Computed values

(011̄3) 1T-silicon ditelluride surface / r²SCAN+D4 / work function Φ 4.89 eV
AgHgS in C2/m / r²SCAN+rVV10 / volume 23.0 Å3/atom
Ag₇Zn(P₂O₇)₄ in C2 / r2SCAN meta-GGA (remark: the magnetic order is undecided) / net magnetic moment μ 0.02 μB per atom
ordered GeTe₀.₇₅Se₀.₂₅ in R3m / HSE06 hybrid DFT / calculated Eg (direct) 0.48 eV
YSc₃O₆ in P2₁/m, Mg dopant on a Sc site / derived from HSE06, and from the study of a defect (r²SCAN, against HSE06's band edges, with one trapped carrier's self-interaction removed) / energy distance of the dopant acceptor level from the valence or conduction band edge, whichever is closer 0.64 eV
monoclinic NaSbS2 in C2/c / HSE06 hybrid DFT / calculated band gap Eg 1.57 eV [experiment: optical gap = 1.73 eV (at room temperature, by diffuse reflectance, on a powder)]
CaLa2SnN in P4/mmm / r²SCAN+rVV10 / net magnetic moment μ 0.00 μB per atom
(011̄8) indium monotelluride surface in R3m / r²SCAN+rVV10 (remark: may be polar) / surface energy per unit area 0.44 J m-2
CrZn₁₆Sn₁₅Sb₁₆As₁₆ in P1 / r²SCAN+rVV10 / net magnetic moment μ 0.00 μB per atom
(010) PtIn₃₂As₇P₂₄ surface in Cmm2 / r²SCAN+rVV10 / surface energy per unit area 0.78 J m-2
(121) perovskite LuGaO₃ surface / r2SCAN meta-GGA (remark: on (121), with the saddle 1.09 eV below the gas) / activation barrier Ea for dissociative adsorption of H₂O(g) calculated with the r2SCAN functional 0.00 eV
stannite-type CuZn₂GaS₄ / r²SCAN+rVV10 / bulk modulus 85 GPa
(112) La₂Ni₄GaGe₃ surface in P4̄m2 / the study of adsorption in HSE06 (starting from r²SCAN's structures) / Ead of H using HSE06 -0.52 eV / E_ads of CO (HSE06) -1.469 eV / ΔE_ads(H) − ΔE_ads(CO) (HSE06) 0.95 eV
ordered In₀.₇₅Al₀.₂₅As in P4̄3m, Na at an interstitial site / the study of a defect (r²SCAN+rVV10, against HSE06's band edges) / defect formation energy (DFE) with EF at the center of the band gap, under defect-favoring growth conditions 0.35 eV / energy to form the interstitial from its elemental reservoir at a mid-gap Fermi level -0.35 eV
(010) BaBeSiO₄ surface in Cm / band alignment (HSE06, as a correction to r²SCAN) / HSE06 conduction band offset relative to InP 2.14 eV / HSE06 valence band offset (hole barrier) from InP 2.83 eV / HSE06 barrier min(Φe, Φh) for injection from InP at the most stable surface 2.14 eV
(010) In₂Ga₃P₃S₃ surface in Pmm2 / r2SCAN meta-GGA / surface energy per unit area 0.53 J m-2
CaPbAl₄O₈ in Imm2 / r²SCAN+rVV10 / electron DOS mass 3.45 m_e / density of states effective mass of holes mdh 8.99 m_e / minimum CB to CB+1 separation ΔE_min around the CBM 0.87 eV / lightest principal electron mass 0.87 m_e / effective electron mass mn* in the direction of largest mass 3.01 m_e / energy separation between the CBM and the opposite-spin conduction band edge 0.00 eV
famatinite (Cu₃SbS₄), (112) face / r2SCAN meta-GGA / surface energy per unit area 0.33 J m-2
LiMo₂O₄ in Imma / r²SCAN+U+rVV10 / net magnetic moment μ 0.00 μB per atom
kesterite Ag₂ZnSnTe₄ / r²SCAN+rVV10 / volume 31.6 Å3/atom
Cu2MgSiSe2S2 in Pmn21, (010) surface / HSE06, as a correction to r²SCAN+rVV10 / HSE06 ionization potential of the most stable surface 5.85 eV / electron affinity (EA) from the HSE06 hybrid functional 3.09 eV
chalcopyrite magnesium silicon phosphide / r²SCAN+rVV10 / mass density 2.30 g/cm3 / E_compound − E_competing phases -77 meV atom⁻¹ / E_coh 3.96 eV per atom [experiment: density = 2.29 g/cm³ (chalcopyrite, from lattice constants)]
CaIn₂Se₄ in Cccm / r²SCAN+rVV10 / volume 27.4 Å3/atom
Th₈Pd₃₀Zn₂O in P4/mmm, spin-restricted / r2SCAN meta-GGA / E_f -0.79 eV per atom